DFT results

| Formula | Space group | Case | Method | Remark | Result | expt. |
|---|---|---|---|---|---|---|
| KBa2CrTe5 | P21/m | - | r²SCAN+rVV10 | - | net spin moment 0.00 Bohr magnetons per atom | - |
| Li2Nb3B4O3 | P-3m1 | - | PBE | - | ρ 5.21 g cm⁻³; cohesive energy of the solid 6.27 eV/atom; total density of states (TDOS) at EF 0.26 per eV per atom | - |
| Sb2Te2Se | R3m | temperature: 300 | a constant relaxation time in r²SCAN with spin-orbit coupling | - | S (undoped, T = 300 K) 32 μV K⁻¹ | - |
| YOs2C2 | P-3m1 | - | r2SCAN | - | enthalpy of formation 0.05 eV/atom | - |
| BaNd2NiO5 | Immm | - | PBE | - | enthalpy of formation -2.57 eV/atom | - |
| Na3Mn4O8 | C2/m | - | r2SCAN | - | volume 10.8 Å³/atom | - |
| FrCaI3 | P63/mmc | - | HSE06 | - | calculated energy gap 4.35 eV | - |
| MoCrReB6 | P3m1 | non-spin-polarized | r2SCAN | - | ρ 8.51 g cm⁻³; cohesive energy of the solid 6.38 eV/atom; total density of states (TDOS) at EF 0.31 per eV per atom | - |
| scheelite-type NaIO4 | I41/a | - | r2SCAN | - | ρ 4.25 g cm⁻³; energy relative to competing phases 111 meV per atom; cohesive energy of the solid 2.97 eV/atom | density = 4.12 g/cm³ (tetragonal, single crystal) |
| NaBa2PuO6 | Fm-3m | - | r2SCAN | - | site magnetic moment (max.) 1.14 μ_B; μ_0M_s 0.00 T; min(E_non-FM) − EFM -1 meV per magnetic atom | - |
| CsFePdF6 | Pmmm | - | r²SCAN+U | - | volume 16.1 Å³/atom | - |
| BaAl4 | I4/mmm | - | r²SCAN+rVV10 | - | volume 23.4 Å³/atom | - |
| Li2HfN2 | P-3m1 | - | r²SCAN+rVV10 | - | volume 9.8 Å³/atom | - |
| FeO(OH) | P212121 | - | r²SCAN+U | - | bulk modulus B 152 GPa | FeO(OH) (Pnma): bulk modulus = 111 GPa (compression to 24.5 GPa at room temperature) |
| CaPdTe | Pnma | - | PBE | - | ρ 6.48 g cm⁻³; cohesive energy of the solid 3.73 eV/atom; total density of states (TDOS) at EF 0.01 per eV per atom | - |
| K2Ni3F12 | R-3m | - | r²SCAN+U | the magnetic order is undecided | site magnetic moment (max.) 1.69 μ_B; μ_0M_s 0.10 T; min(E_non-FM) − EFM 0.0 meV per magnetic atom | - |
| Th6RuSi2 | I4/mcm | - | r2SCAN | - | enthalpy of formation -0.46 eV/atom | - |
| Mg2TiO3(TeO3) | R-3 | - | r²SCAN+rVV10 | - | calculated energy gap 3.76 eV | - |
| MgBeSiO4 | I-4 | - | r2SCAN | - | ρ 2.92 g cm⁻³; energy relative to competing phases 54 meV per atom; cohesive energy of the solid 6.07 eV/atom | - |
| MnGeTe3 | R-3 | - | r²SCAN+rVV10 | - | site magnetic moment (max.) 4.15 μ_B; μ_0M_s 0.33 T; absolute DOS spin polarization at EF 100 %; min(E_non-FM) − EFM 50 meV per magnetic atom | - |
| Li2Mg3Si2 | R3m | - | r2SCAN | - | ρ 1.86 g cm⁻³; energy relative to competing phases 10 meV per atom; cohesive energy of the solid 2.76 eV/atom | - |
| (SBrF2)(AsF6) | P1 | - | r²SCAN+D4 | - | volume 15.7 Å³/atom | - |
| ZnMn4Fe2O7 | C2/m | - | r²SCAN+U | - | ρ 5.70 g cm⁻³; energy relative to competing phases 35 meV per atom | - |
| LiBaBi | P-62m | - | r²SCAN+rVV10 | - | enthalpy of formation -0.98 eV/atom | - |